First-principles data

1. Sn2CSi (space group Pmm2): DFT (PBE) (remark: doubtful: it relaxed to a cell whose proportions differ from the given one's by over 8%) density of states within about 0.2 eV of the Fermi energy 0.515 states/eV per atom, mean magnitude of the group velocity on the Fermi surface 5.620 10⁵ m/s
2. Cd1 Pb1 Se1 Te1 (space group No. 160): MACE-MPA-0 (machine-learned potential) incompressibility 38 GPa
3. Hf4 N5 Zr1 (space group No. 166), under biaxial strain of +3% in the (010) plane, other dimensions fixed: AM05 density of states within about 0.2 eV of the Fermi energy 0.318 states/eV per atom, E_strained − E_unstrained 40.44 meV/atom, direction-averaged in-plane stress σ_ip (positive for tension) 17.34 GPa
4. gold(I) bromide (space group No. 138): MACE-MPA-0+D3(BJ) (machine-learned potential) cell volume per atom 27 Å^3/atom [experiment: volume 28.02 Å³/atom (diffraction)]